DFT results

Q: What does DFT-r2SCAN give for orthorhombic Zr$_4$PtGa$_3$ (Amm2)?
A: The formation energy per atom is -0.79 eV atom⁻¹.

Task: estimate the DFT-r2SCAN result for monoclinic Sc$_2$RhO$_5$ (Cc) (remark: the magnetic order is undecided).
Answer: largest local moment 0.40 μ_B, magnetic polarization J 0.10 T, modulus of the electron spin polarization P(E$_F$) 50 % and energy of the lowest non-ferromagnetic order relative to the ferromagnetic state 0.0 meV per magnetic atom

Q: What does DFT-r2SCAN give for the (100) surface plane of cubic barium zirconate (Pm$\bar{3}$m)?
A: The surface energy is 1.18 J m-2.

Task: estimate the DFT-r2SCAN result for orthorhombic YGaO$_2$ (Pmmn).
Answer: density 4.46 g/cm³, E$_{hull}$ (compound itself excluded from the hull) 170 meV atom⁻¹, cohesive energy of the solid 5.87 eV atom⁻¹ and N(E$_F$) 0.09 per eV per atom

Task: estimate the DFT-r2SCAN result for SrTiO3 (C2/c).
Answer: total magnetic moment per atom 0.00 μB/atom

Q: What does DFT-r2SCAN give for orthorhombic Y$_2$WN$_4$ (Pnma) (non-spin-polarized)?
A: The theoretical minimum direct band gap is 2.65 eV.

Task: estimate the r2SCAN+rVV10 result for orthorhombic Mn$_3$Se$_2$S (Pmmn).
Answer: volume per atom 18.5 Å3/atom

Q: What does DFT-r2SCAN give for monoclinic Nb$_3$C (P2$_1$/m)?
A: The density is 7.99 g/cm³, the E$_{hull}$ (compound itself excluded from the hull) is 26 meV atom⁻¹, the cohesive energy of the solid is 7.15 eV atom⁻¹ and the N(E$_F$) is 0.51 per eV per atom.

Q: What does DFT-r2SCAN give for monoclinic Mn$_2$Hf(CN$_2$)N$_2$ (P2/c)?
A: The volume per atom is 11.2 Å3/atom.

Q: What does PBEsol+DMFT at 600 K with a fixed double counting give for orthorhombic Zr$_2$FePt (Pmma) (double counting: fixed, bands: pbesol, kelvin: 600)?
A: The magnetic-ion share of the DMFT DOS at the gap edge where that share is smaller (0 if gapless or if a wide band sets the gap) is 0.00 %.

Task: estimate the r2SCAN+D4 result for the (100) surface of WO2I2 (C2/c).
Answer: surface energy 0.11 J m-2

Q: What does r2SCAN, harmonic give for orthorhombic B$_6$P (boron subphosphide) (Cmce)?
A: The r2SCAN-calculated lowest optical vibrational frequency at Γ (minus sign for imaginary modes) is 257 cm⁻¹, the highest q = 0 phonon frequency from the analytic part of the r2SCAN dynamical matrix is 1104 cm⁻¹, the lowest cell-doubling phonon frequency (r2SCAN, negative if imaginary) is 147 cm⁻¹, the softest unstable phonon frequency calculated with the r2SCAN functional (negative, or 0 if there is none) is 0 cm⁻¹, the max. phonon freq. (r2SCAN) is 1104 cm⁻¹ and the avg. phonon freq. (DFT, r2SCAN) is 690 cm⁻¹.

Experiment gives Ga2O3 (C2/m) a formation enthalpy of -1083.3 kJ/mol (298 K).
Task: estimate the DFT-r2SCAN result for Rh2O3(II)-type gallium oxide.
Answer: formation energy per atom -2.01 eV atom⁻¹

Q: What does DFT-HSE06 give for cubic Y$_3$AcAu$_4$Sn$_4$ (P$\bar{4}$3m)?
A: The theoretical E$_{gap}$ is 0.22 eV.

Q: What does DFT-r2SCAN give for orthorhombic TiMoSi$_2$ (Pnma)?
A: The volume per atom is 14.5 Å3/atom.

Task: estimate the DFT-r2SCAN result for tetragonal HfZnSi$_2$ (P4$_2$/mmc).
Answer: total magnetic moment per atom 0.00 μB/atom

Q: What does DFT-r2SCAN give for tetragonal Sn$_4$WSiO$_9$ (I$\bar{4}$)?
A: The density is 4.60 g/cm³, the E$_{hull}$ (compound itself excluded from the hull) is 145 meV atom⁻¹ and the cohesive energy of the solid is 5.25 eV atom⁻¹.

Task: estimate the DFT-HSE06 result for monoclinic CuPO$_4$ (P2$_1$/c) (non-spin-polarized).
Answer: volume per atom 11.7 Å3/atom

Task: estimate the DFT-r2SCAN result for ScZr3N5 (Cmcm) (no spin).
Answer: theoretical E$_{gap}$ 0.70 eV

Task: estimate the DFT-r2SCAN result for tetragonal Al$_4$Ge$_3$ (P$\bar{4}$m2).
Answer: total magnetic moment per atom 0.00 μB/atom

Task: estimate the DFT-r2SCAN result for tetragonal MgNiAl$_5$ (P4/mmm).
Answer: density 3.21 g/cm³, E$_{hull}$ (compound itself excluded from the hull) 37 meV atom⁻¹, cohesive energy of the solid 3.68 eV atom⁻¹ and N(E$_F$) 0.31 per eV per atom

Q: What does DFT-r2SCAN give for B46C13 (P1)?
A: The density is 2.58 g/cm³, the E$_{hull}$ (compound itself excluded from the hull) is 18 meV atom⁻¹ and the cohesive energy of the solid is 6.61 eV atom⁻¹.

Task: estimate the DFT-r2SCAN result for monoclinic Ge$_4$O$_7$ (P2$_1$/c).
Answer: formation energy per atom -1.71 eV atom⁻¹

Q: What does the relaxation of a second structure type (r2SCAN+rVV10) give for cubic LiAt (lithium astatide) (Fm$\bar{3}$m)?
A: The DFT band gap of the zinc-blende phase is 3.74 eV.

Q: What does DFT-r2SCAN give for GdV (P-1)?
A: The largest local moment is 7.57 μ_B, the magnetic polarization J is 1.93 T and the modulus of the electron spin polarization P(E$_F$) is 4 %.

Q: What does r2SCAN+rVV10 give for Mn2TeCl2 (P63/mmc)?
A: The density is 4.37 g/cm³ and the cohesive energy of the solid is 3.56 eV atom⁻¹.

Task: estimate the G0W0 with the Bethe-Salpeter equation (from r2SCAN) result for tetragonal ScNbO$_4$ (scandium niobate) (I4$_1$md).
Answer: lowest G₀W₀-BSE excitation energy at Q = 0 3.90 eV and theoretical E$_b$ of the optical-gap exciton 0.65 eV

Task: estimate the DFT-r2SCAN result for monoclinic Y$_3$MgSn$_2$ (P2$_1$/m) (remark: the magnetic order is undecided).
Answer: largest local moment 0.23 μ_B, magnetic polarization J 0.08 T, modulus of the electron spin polarization P(E$_F$) 54 % and energy of the lowest non-ferromagnetic order relative to the ferromagnetic state 1 meV per magnetic atom

Task: estimate the DFT-r2SCAN result for orthorhombic Zr$_5$Al$_3$C$_2$ (Pmmn).
Answer: formation energy per atom -0.70 eV atom⁻¹

Task: estimate the DFT-HSE06 result for tetragonal Cs$_4$MnFe$_3$O$_8$ (P4$_2$/m).
Answer: theoretical E$_{gap}$ 2.67 eV

Q: What does r2SCAN+rVV10 give for orthorhombic RuTa$_2$O$_7$ (Pmmm)?
A: The largest local moment is 0.61 μ_B, the magnetic polarization J is 0.00 T and the energy of the lowest non-ferromagnetic order relative to the ferromagnetic state is -70 meV per magnetic atom.

Experiment gives NiMnO3 (rhombohedral, R-3) a band gap of 2.2 eV (nanostructure, UV-visible absorption).
Q: What does r2SCAN+U give for orthorhombic NiMnO$_3$ (Pnna)?
A: The theoretical minimum direct band gap is 2.05 eV.